{"formula": "In3Ga2AlP6", "sg": "P3m1", "xc": "DFT (PBEsol)", "average volume per atom [Å3/atom]": 23}
{"formula": "4H-SiC", "sg": "P63mc", "case": "started as P63mc (form 2)", "xc": "r2SCAN+D3(BJ)", "average volume per atom [Å3/atom]": 10, "lab value": "SiC (R3m): volume 10.33 Å³/atom (diffraction)"}